Calculated properties

We ran HSE06 on CoPtNiSi₃ (Pmm2) (under uniaxial strain of -2.4% in the [100] direction) and found that its average DOS within approximately ±0.2 eV of the Fermi level is 0.361 states/eV per atom.
When BaMgAg$_2$Al (I$\bar{4}$m2, No. 119) (+1% uniaxial strain parallel to [110]) is calculated with WC, the average DOS within approximately ±0.2 eV of the Fermi level is 0.565 states/eV per atom.
When MoNi5Al4 (P4/mmm) (+1% biaxial strain in the (001) plane) is calculated with r2SCAN, the average DOS within approximately ±0.2 eV of the Fermi level is 0.612 states/eV per atom, the strain-induced change in total energy is 1.075 meV per atom and the average in-plane stress (σ$_{xx}$ + σ$_{yy}$)/2 (tensile > 0) is 1.675 GPa.
When ScFeC$_2$ (Amm2, No. 38) (+1.6% equibiaxial strain in (001), other strain components zero) is calculated with PBEsol, the average DOS within approximately ±0.2 eV of the Fermi level is 0.536 states/eV per atom, the ⟨v$_F$⟩ is 2.257 10⁵ m/s, the spin polarization ratio near the Fermi energy is -28.24 %, the largest on-site spin moment is 0.971 μ_B, the magnetocrystalline anisotropy energy (MAE, easy axis positive) is 0.008 meV per atom and the uniaxial magnetocrystalline anisotropy constant K$_u$ (positive for easy axis) is 0.126 MJ/m³.
We ran PBEsol on MnFeNi$_2$ (Pmmm, No. 47) (+1.5% uniaxial strain parallel to [001]) (remark: not the ground state) and found that its average DOS within approximately ±0.2 eV of the Fermi level is 1.252 states/eV per atom, its ⟨v$_F$⟩ is 2.270 10⁵ m/s, its spin polarization ratio near the Fermi energy is 38.01 %, its largest on-site spin moment is 2.322 μ_B and its strain-induced change in total energy is 2.548 meV per atom.
We ran MS2 on dhcp Al and found that its average DOS within approximately ±0.2 eV of the Fermi level is 0.397 states/eV per atom and its ⟨v$_F$⟩ is 13.16 10⁵ m/s.
When D022 NbAl$_3$ (I4/mmm, No. 139) is calculated with PBEsol, the average DOS within approximately ±0.2 eV of the Fermi level is 0.168 states/eV per atom, the ⟨v$_F$⟩ is 2.955 10⁵ m/s and the total-energy difference E − E_Pm$\bar{3}$m is -162.3 meV per atom.
When Ru$_3$MoN$_2$ (P3m1, No. 156) (lattice fixed to that of Ta$_3$MoN$_2$) is calculated with r2SCAN+rVV10 (remark: doubtful: a control may not isolate what it is meant to, or may not be quite as described), the average DOS within approximately ±0.2 eV of the Fermi level is 0.663 states/eV per atom.
We ran optB86b-vdW on CaCu$_2$Ga (R$\bar{3}$m, No. 166) and found that its average DOS within approximately ±0.2 eV of the Fermi level is 0.433 states/eV per atom and its ⟨v$_F$⟩ is 7.167 10⁵ m/s.
We ran r2SCAN on Mg$_2$Hf$_2$Zr (I4/mmm, No. 139) and found that its average DOS within approximately ±0.2 eV of the Fermi level is 0.668 states/eV per atom.
When TiAu$_2$Al (P4/mmm, No. 123) is calculated with PBEsol+SOC, the average DOS within approximately ±0.2 eV of the Fermi level is 0.631 states/eV per atom, the largest on-site spin moment is 0.701 μ_B and the maximum absolute m$_{orb}$ over all atomic sites is 0.016 μ_B.
We ran r2SCAN+SOC on Pt$_2$Ni$_3$Al$_5$ (C2/m, No. 12) (+3% (001) biaxial strain) and found that its average DOS within approximately ±0.2 eV of the Fermi level is 0.386 states/eV per atom.
When Nb$_2$Os (P$\bar{3}$m1, No. 164) (lattice fixed to that of V$_2$Os) is calculated with LDA, the average DOS within approximately ±0.2 eV of the Fermi level is 0.520 states/eV per atom and the ⟨v$_F$⟩ is 7.627 10⁵ m/s.
We ran r2SCAN on LaGa$_2$ (P6/mmm, No. 191) and found that its average DOS within approximately ±0.2 eV of the Fermi level is 0.461 states/eV per atom and its ⟨v$_F$⟩ is 5.165 10⁵ m/s.
We ran LAK on Cu3Au-type Mn$_3$Ge (-0.8% (111) biaxial strain) and found that its average DOS within approximately ±0.2 eV of the Fermi level is 0.716 states/eV per atom, its ⟨v$_F$⟩ is 3.134 10⁵ m/s, its spin polarization ratio near the Fermi energy is -28.79 % and its largest on-site spin moment is 3.282 μ_B. Measurements on unstrained Mn3Ge (Pm-3m) find an ordered moment of 0.87 μB (powder, for Mn, saturation magnetisation per Mn).
We ran AM05 on ZrTaW$_2$C$_4$ (C2/m, No. 12) and found that its average DOS within approximately ±0.2 eV of the Fermi level is 0.241 states/eV per atom.
We ran PBEsol on SrMoO$_3$ (Imma, No. 74) (under uniaxial strain of +1.5% in the [001] direction, other dimensions fixed) (remark: doubtful) and found that its average DOS within approximately ±0.2 eV of the Fermi level is 0.395 states/eV per atom.
When TaW$_2$S$_4$Se$_2$ (Cm, No. 8) (shear strain of +2.25% between the [100] and [010] directions) is calculated with OFR2, the average DOS within approximately ±0.2 eV of the Fermi level is 0.350 states/eV per atom.
We ran AM05 on Zr$_6$FeSb$_2$ (P$\bar{6}$2m, No. 189) and found that its average DOS within approximately ±0.2 eV of the Fermi level is 1.048 states/eV per atom.
When NaTiS$_2$ (P$\bar{3}$m1, No. 164) (pressure: 5 GPa) is calculated with AM05, the average DOS within approximately ±0.2 eV of the Fermi level is 0.505 states/eV per atom and the ⟨v$_F$⟩ is 3.704 10⁵ m/s.
We ran HSE06 on Ag$_5$Li$_3$ (P4/mmm, No. 123) (+1% equibiaxial strain in (110), other strain components zero) and found that its average DOS within approximately ±0.2 eV of the Fermi level is 0.283 states/eV per atom.
We ran BLYP on Pb$_3$HgSe$_4$ (P4/mmm, No. 123) and found that its average DOS within approximately ±0.2 eV of the Fermi level is 0.102 states/eV per atom.
We ran HSE12 on PdCuSn6 (R-3) and found that its average DOS within approximately ±0.2 eV of the Fermi level is 0.331 states/eV per atom.
We ran LDA on Ti$_3$Ir$_2$NiPb$_2$Si (Amm2, No. 38) (lattice fixed to that of Ti$_3$Ir$_2$NiGa$_2$Si) and found that its average DOS within approximately ±0.2 eV of the Fermi level is 0.873 states/eV per atom.